Task: estimate the HSE06 result for gamma-Sn₂Bi₂O₇.
Answer: calculated bandgap energy 3.9 eV
As measured, Sn2Bi2O7 (phase not stated) has an optical gap of 2.75 eV (Tauc plot, hydrothermal powder, UV-vis diffuse reflectance).

Task: estimate the LDA result for triclinic VS₃ in P1̄.
Answer: calculated bandgap energy 0.0 eV

Task: estimate the PBEsol+DMFT result for Ta5Mo2 in R-3m.
Answer: calculated bandgap energy 0.0 eV

Q: What does r2SCAN+D3(BJ) give for monoclinic AgSe₂O₅ in C2/c (biaxially strained by -1.5% in the (001) plane)?
A: The calculated bandgap energy is 0.0 eV.

Task: estimate the HSE06 result for monoclinic VCsAs₂O₇ in C2.
Answer: calculated bandgap energy 3.3 eV

Q: What does LDA give for Mg2AlBiO6 in R3 (+1.6% biaxial strain in the (0001) plane)?
A: The calculated bandgap energy is 1.6 eV.

Task: estimate the SCAN+rVV10 result for monoclinic BiAsTe₃ in P2₁/m.
Answer: calculated bandgap energy 0.5 eV

Task: estimate the HSE06 result for tetragonal MoLi₂Te₄ in I4̄2m (external pressure of 2 GPa).
Answer: calculated bandgap energy 0.4 eV

Q: What does WC give for monoclinic Na₆H₂ClF₃ in Cm?
A: The calculated bandgap energy is 3.4 eV.

Q: What does evGW@r2SCAN give for RbCdCl2Br in P4/mmm?
A: The calculated bandgap energy is 4.2 eV.

Q: What does HSE06 give for alpha-SnS (biaxially strained by +0.8% in the (001) plane)?
A: The calculated bandgap energy is 1.5 eV.
In the lab, unstrained SnS (Pnma) shows a band gap of 1.1 eV.

Task: estimate the DSH result for monoclinic RbAsCl₄ in C2.
Answer: calculated bandgap energy 5.8 eV

Q: What does DD-r2SCANH give for monoclinic CrLi₃H₆ in C2/m?
A: The calculated bandgap energy is 4.6 eV.

Task: estimate the r2SCAN result for tetragonal Al₂NiRu₂ in I4mm.
Answer: calculated bandgap energy 0.0 eV

Task: estimate the r2SCAN result for Rb3Cs3Cd6AsP5 in P31m.
Answer: calculated bandgap energy 0.6 eV

Task: estimate the HISS result for OsPt6Ni in P4/mmm.
Answer: calculated bandgap energy 0.0 eV

Task: estimate the HSE06 result for CuBeSe2 in I-42d.
Answer: calculated bandgap energy 0.0 eV

Q: What does AM05 give for orthorhombic CdHg₃S₂Se₂ in Cmm2?
A: The calculated bandgap energy is 0.0 eV.

Q: What does PBEsol give for tetragonal USb₂ in P4/nmm (under uniaxial strain of +1.5% in the [110] direction)?
A: The calculated bandgap energy is 0.0 eV.
Experimentally, unstrained USb2 (P4/nmm) has a band gap of 0 eV (a metal, no gap).

Task: estimate the r2SCAN result for orthorhombic Ni₂CoRu in Imm2 (under uniaxial strain of -0.75% in the [001] direction).
Answer: calculated bandgap energy 0.0 eV

Q: What does PBEsol give for rhombohedral AlGa₆AsSb₆ in R3m?
A: The calculated bandgap energy is 0.0 eV.

Task: estimate the PBE0 result for monoclinic Si₂HCl₅ in P2₁/c (under uniaxial strain of +3.6% in the [001] direction).
Answer: calculated bandgap energy 6.9 eV

Task: estimate the OFR2 result for orthorhombic Sn₂BiScBa₂O₉ in Cmmm.
Answer: calculated bandgap energy 2.3 eV

Task: estimate the HSE06 result for BaMg2Si2O7 in C2/c (+2% uniaxial strain along [100], other dimensions held).
Answer: calculated bandgap energy 6.3 eV